DFT results

## cesium tetrabromogallate (001) surface (space group Pnma), thickness t = 10.0 Å
PBEsol+SOC results
ionisation energy: 7.0 eV

## Cd5ZnTe6 (10-10) surface (space group P31m), thickness t = 13.6 Å
HSE06 hybrid DFT results
ionisation energy: 5.8 eV

## Ga3TeSeS, sheet
DFT-LDA results
remark: doubtful
ionisation energy: 5.5 eV

## KCdBiCl6 (space group P312), (11-20) surface, 13.8 Å film
GGA-PBEsol results
ionisation energy: 7.2 eV

## InAlAs2 (11-20) surface (space group P3m1), thickness t = 16.6 Å
DFT-LDA results
ionisation energy: 5.0 eV

## CdHg3ZnTe5 (11-20) surface (space group R3m), thickness t = 6.8 Å
GGA-PBEsol results
ionisation energy: 5.0 eV

## ScCrO3 (space group Pnma), (001) surface, 7.5 Å film
HISS results
remark: not the ground state
ionisation energy: 7.1 eV

## Ca2Zr3O8 (100) surface (space group C2/m), thickness t = 5.2 Å
r2SCAN meta-GGA results
ionisation energy: 4.5 eV

## In3Ga2P2As3 (010) surface (space group Cm), thickness t = 8.2 Å
HISS results
ionisation energy: 5.7 eV

## Hf3TiS8 (space group R-3m), sheet, 1 layer
r2SCAN+D3(BJ) results
ionisation energy: 6.6 eV

## Ag2CdSiS4 (space group I-42m), (100) surface, 8.3 Å film
DFT-LDA results
ionisation energy: 5.9 eV

## CaHgO2 (11-20) surface (space group P63/mmc), thickness t = 8.9 Å
HSE06 hybrid DFT results
ionisation energy: 5.6 eV

## CaS2O6 (space group R3), sheet, 2-layer-thick film
HSE06+D3 results
ionisation energy: 9.3 eV

## PbFe2HfO6 (010) surface (space group Pmn21), thickness t = 11.1 Å
HSE06 hybrid DFT results
remark: not the ground state
ionisation energy: 5.7 eV

## SrTiO3 (space group R-3), (10-11) surface, 13.3 Å film
HSE06 hybrid DFT results
ionisation energy: 5.6 eV
measured: SrTiO3 (cubic perovskite, Pm-3m): ionisation energy = 7.5 eV ((001) face, photoelectron spectroscopy)

## SnSeTe (010) surface (space group Pnma), thickness t = 8.1 Å
GGA-PBEsol results
ionisation energy: 4.9 eV

## GaAlNP (110) surface (space group Pmc21), thickness t = 15.2 Å
GGA-PBEsol results
ionisation energy: 5.2 eV

## InMnF3 (space group Ama2), (100) surface, 8.1 Å film
HSEsol results
remark: not the ground state
ionisation energy: 6.2 eV

## CrAlSe3 (space group Cmc21), sheet, 2-layer-thick film
MVS results
ionisation energy: 6.4 eV

## Ba2Ta2O7 (110) surface (space group C2/m), thickness t = 6.2 Å
MGGAC results
ionisation energy: 6.4 eV

## CaPS3, neutral V_P center in a sheet, calculated in a cell of 40 atoms
GGA-PBEsol results
remark: doubtful
ionisation energy: 4.4 eV

## PbGe2Br6, neutral V_Br center (next to 2 Ge and 1 Pb) in a sheet, calculated in a cell of 27 atoms
r2SCAN meta-GGA results
ionisation energy: 5.0 eV

## Li2BaAs2 (100) surface (space group I4/mmm), thickness t = 11.2 Å
HSE06 hybrid DFT results
ionisation energy: 2.9 eV

## InGa3P3As (11-20) surface (space group R3m), thickness t = 4.0 Å
r2SCAN meta-GGA results
ionisation energy: 5.7 eV